Simulation summary

DFT-LDA gives TiAgZn (space group No. 187) a DOS within ~0.2 eV of EF of 0.596 states/eV per atom and a ⟨vF⟩ of 3.561 10⁵ m/s.
HSE gives MgZnPbSnS₄ (space group No. 10) (remark: doubtful: it includes the strain energy of another functional's geometry) an enthalpy of mixing ΔH_mix from the P2/m end members Mg₂PbSnS₄ and Zn₂PbSnS₄ of 3.939 meV/atom.
MACE-MPA-0 (machine-learned potential) predicts that BaMgZnGa₂ (space group No. 119) (+2% uniaxial strain along [110]) has a wavenumber of the lowest-lying optical phonon at the Brillouin zone centre (negative if imaginary) of 65.59 cm⁻¹.
Measurements on unstrained CuInS2 (I-42d) find a highest zone-centre phonon of 328 cm⁻¹ (infrared spectroscopy). GGA-PBEsol gives CuAu-ordered copper indium sulfide (+1.5% biaxial strain in the (110) plane) (remark: without LO-TO splitting) a highest Γ-point phonon frequency of 301 cm⁻¹.
vdW-DF3-opt1 gives Ir₂PtCuAl₄ (space group No. 21) a DOS within ~0.2 eV of EF of 0.306 states/eV per atom.
HSE gives Hf₂Mn₃Ga (space group No. 166) (+0.5% biaxial strain in the (0001) plane) a DOS within ~0.2 eV of EF of 0.466 states/eV per atom, an energy relative to the unstrained structure of 0.875 meV/atom and an average in-plane stress (tensile positive) of 1.979 GPa.
PET-MAD-S 1.6+D3(BJ) (machine-learned potential) predicts that SrCa₂NAs (space group No. 123) (remark: without LO-TO splitting) has a highest Γ-point phonon frequency of 357 cm⁻¹.
GLLB-SC gives MgZn2S2Te (space group P3m1) a calculated minimum direct band gap of 1.178 eV.